DFT results

PBEsol0 gives NaCdTeI (R3m) a computed band-gap energy of 2.61 eV.
PBEsol gives Rh2InSn (P4/mmm) a lowest zone-centre optic mode frequency (negative when imaginary) of 107.5 cm⁻¹, a phonon-limited basal-plane resistivity at 300 K of 27.04 uOhm cm, an e-ph resistivity at 300 K (I ∥ c) of 14.32 uOhm cm, an e-ph coupling constant of 0.550 and an electron mean free path at 300 K of 6.700 nm.
rVV10 predicts that Mo2TiS3Se3 (R3) has a near-Fermi-level density of states (DOS, window half-width ≈ 0.2 eV) of 0.513 states/eV per atom.
HSE06 predicts that ordered CaHgSi0.5Ge0.5 (P-6m2) (remark: without LO-TO splitting) has a highest optical phonon frequency at Γ of 266 cm⁻¹.
SOGGA11 predicts that In4AlGaN6 (Pm) has an effective mass of electrons of 0.07 m0.
PET-MAD-S 1.6 (machine-learned potential) predicts that Zr2Ir (I4/mmm) has an E_f of -0.65 eV/atom.
PBEsol gives RuCuBi2O6 (R3) (remark: not the ground state; doubtful: the cell's symmetry or starting geometry may have kept it from a lower structure) a unit-cell edge length a of 5.654 Å, a c-axis lattice parameter of 14.17 Å, a volumetric mass density of 8.615 g cm⁻³, a mean nearest-neighbor separation of 2.013 Å, a shortest Ru–neighbor distance in the first coordination shell of 1.949 Å and a maximum first-shell Ru–neighbour separation r_max of 1.984 Å.
PBEsol gives Rb2Ag2TiSe4 (C222) a lowest zone-centre optic mode frequency (negative when imaginary) of 31.15 cm⁻¹, an average high-frequency dielectric constant of 5.735 and an isotropically averaged refractive index n(λ → ∞) of 2.395.
r²SCAN predicts that ordered GaP0.4As0.4Sb0.2 (I-4m2) has a m_h* (harmonic average over directions) of 0.151 m0.
TASK gives CuCrO2 (Cmcm) a largest atomic spin magnetic moment of 3.011 Bohr magnetons. In the lab, CuCrO2 (R-3m) shows an ordered moment of 2.8 μB (single crystal, for Cr, 5 K, neutron diffraction).
LDA gives Sn2CGe (P-4m2) a near-Fermi-level density of states (DOS, window half-width ≈ 0.2 eV) of 0.030 states/eV per atom.
HSE06 gives HfTi4MoN6 (P4/mmm) a near-Fermi-level density of states (DOS, window half-width ≈ 0.4 eV) of 0.387 states/eV per atom.